DFT results

With HSE06, we obtain for Al5 As5 B2 P2 (space group R3m) (+3% isotropic strain within the (0001) plane) a computed band gap of 0.9 eV.
Calculations on Ruddlesden-Popper dibarium stannate with HSE06 yield a computed band gap of 4.4 eV.
With mBJ, we obtain for coesite (silicon dioxide) (space group C2/c) (+0.8% isotropic strain within the (010) plane) a computed band gap of 8.0 eV. Experimentally, unstrained SiO2 (amorphous, fused silica) has a band gap of 9.0 eV (298 K).
With HSE06, we obtain for WFeRu6 (space group P4/mmm) (remark: not the ground state) a computed band gap of 0.0 eV.
Calculations on NbPt3 (space group P21/m) (at 5 GPa) with HSE06 yield a computed band gap of 0.0 eV.
Calculations on LuCu4Al8 (space group I4/mmm) with PBEsol+SOC yield a computed band gap of 0.0 eV.
Calculations on C2 Ge1 Sn1 Ta2 (space group I-4m2) with PBEsol yield a computed band gap of 0.0 eV.
Calculations on As1 Cu1 N2 (space group Fdd2) (I-42d-type ordering) with HSE06 yield a computed band gap of 1.3 eV.
Calculations on Cd1 Cu2 S3 Si1 Te1 (space group Cm) with HSE06 yield a computed band gap of 1.7 eV.
With HSE06, we obtain for Ag2 Co1 Ni1 (space group P-6m2) (remark: doubtful: the cell isn't fully relaxed) a computed band gap of 0.0 eV.
Calculations on In1 Mn2 Rh3 (space group P4/mmm) (ε = +1.6% along [001], all other strain components zero) with LAK yield a computed band gap of 0.0 eV.
Calculations on Pd1 Ti1 (space group P4/nmm) with PBEsol yield a computed band gap of 0.0 eV.
With LDA, we obtain for potassium tetrachloroplumbate(II) (space group C2/m) a computed band gap of 3.1 eV.
With HSE06, we obtain for FeGa2 (space group Fddd) (on the lattice of FeAl2) a computed band gap of 0.6 eV.
With GW (G0W0@r2SCAN), we obtain for CsBaI3 (space group Cmcm) a computed band gap of 6.0 eV.
With r2SCAN+rVV10, we obtain for Fe1 I4 Li1 (space group P2/m) (AFM stacking of FM (001) layers) (remark: doubtful: a label or description may not fit the structure that was computed) a computed band gap of 0.2 eV.
Calculations on C5 Os1 Se5 (space group C2/c) with evGW0@r2SCAN yield a computed band gap of 2.3 eV.
With HSE06, we obtain for InGa2AlAs4 (space group I-4) a computed band gap of 1.4 eV.
Calculations on Ca2 Ge1 O6 Sn1 (space group I4/m) with GW (G0W0@PBEsol) yield a computed band gap of 4.0 eV.
Calculations on aluminium selenide (space group Pna2₁) (ε = +1.6% along [100], all other strain components zero) with GW (G0W0@r2SCAN) yield a computed band gap of 2.0 eV. When unstrained Al2Se3 (α) is measured, the band gap is 3.1 eV.
With HISS, we obtain for Mo1 N2 Zn1 (space group P6₃/mmc) a computed band gap of 1.3 eV.
With HSE06, we obtain for Sn2 Te3 (space group R-3m) a computed band gap of 0.0 eV.
With HSE06, we obtain for Ba3Sr3Zn2CdGa3 (space group Imm2) (on the lattice of Ba3Sr3Zn2CdSn3) a computed band gap of 0.0 eV.
Calculations on As2 Cd1 La1 Li1 (space group P3m1) (+1.5% isotropic strain within the (0001) plane) with DSH yield a computed band gap of 1.3 eV.
With B3LYP, we obtain for Cd2HgS2Te (space group Cm) a computed band gap of 1.2 eV.
Calculations on Pt2Ni (space group Cmcm) with r2SCAN yield a computed band gap of 0.0 eV.
With r2SCAN, we obtain for Mo3 Ni2 O8 (space group P6₃mc) (+2% biaxial strain parallel to (0001), zero out-of-plane strain) (remark: doubtful: this method may have relaxed the cell to another structure than the given one) a computed band gap of 0.0 eV. When unstrained Mo3 Ni2 O8 (polar hexagonal A2Mo3O8 (kamiokite type), P63mc) is measured, the band gap is 1.7 eV (single crystal, optical transmittance).
With OFR2, we obtain for C1 Cr1 Ga1 V1 (space group P6₃mc) a computed band gap of 0.0 eV.
With PBEsol, we obtain for RuTeSe (space group P2/m) (on the lattice of FeTeSe) a computed band gap of 0.0 eV.
With GW (G0W0@HSE06), we obtain for Ba1 Ca1 O4 Sn1 (space group Cmc2₁) (constrained to the BaSrSnO₄ lattice) a computed band gap of 4.7 eV.
With r2SCAN, we obtain for Au2 Ir1 Sc4 Zn1 (space group R-3m) a computed band gap of 0.0 eV.
With HSE12s, we obtain for Cr1 Mo2 O8 (space group P-3m1) a computed band gap of 0.0 eV.